Computed values

| compound | symmetry | system | theory | remark | result | experiment |
|---|---|---|---|---|---|---|
| AgAlPbTe4 | I-4 | - | MS2 | doubtful: it includes the strain energy of another functional's geometry | formation energy per atom -0.18 eV/atom | - |
| CaCoRh₄P₂ | Immm | - | PET-OMat-S (machine-learned potential) | - | incompressibility 158 GPa | - |
| Y6MoO12 | R-3 | - | MACE-MPA-0+D3(BJ) (machine-learned potential) | - | elastic constant C44 68.42 GPa; Poisson's ratio (Hill) 0.305; aggregate compressional wave velocity V_P 6.592 km s⁻¹; polycrystalline transverse sound velocity 3.489 km s⁻¹; elastic Debye temperature θ_D 485.4 K | - |
| InGa₃Al₄P₈ | R3m | - | HSE06 | - | formation energy per atom -0.58 eV/atom | - |
| rubidium germanium chloride | R-3 | - | HSE06 | - | calculated minimum direct band gap 5.212 eV | RbGeCl3 (P21/m): optical gap = 3.9 eV (powder, UV-visible absorption edge) |
| Mo2ZnC | R-3m | - | HSE06 | doubtful: it includes the strain energy of another functional's geometry | formation energy per atom 0.05 eV/atom | - |
| Sc₂TiN₃ | P-3m1 | - | RPA@r²SCAN | - | formation energy per atom -1.97 eV/atom | - |
| Sc2MnRu3 | P-3m1 | - | PBEsol | - | formation energy per atom -0.26 eV/atom | - |
| RbO₄Cl | P4₂/nmc | fixed CsO₄Cl cell | PBEsol | - | calculated minimum direct band gap 5.346 eV | - |
| InGa₃SbAs₃ | P1 | - | PET-OMat-S (machine-learned potential) | - | average volume per atom 26.8 A^3/atom | - |
| Mn₂CrGeS₆ | R3 | - | PBEsol | - | average volume per atom 15.6 A^3/atom | - |
| Ti₂CoCu | I4/mmm | - | PBEsol | - | density of states within about 0.2 eV of the Fermi energy 1.105 states/eV per atom; spin polarization around the Fermi energy 1.40 %; highest spin moment of any atom 0.269 μB | - |
| CaLaCuAsP | Cm | - | PET-OMAD-S (machine-learned potential) | - | formation energy per atom -1.00 eV/atom | - |
| YbRuO₃ | Pnma | - | MACE-MPA-0 (machine-learned potential) | without LO-TO splitting | ω_max(Γ) 611 cm-1 | - |
| platinum | Fm-3m | - | LDA | - | density of states within about 0.2 eV of the Fermi energy 1.732 states/eV per atom; average Fermi velocity 4.467 10⁵ m/s | - |
| CaB2O3F2 | P31m | on the lattice of SrB2O3F2 | TASK | - | calculated minimum direct band gap 8.572 eV | - |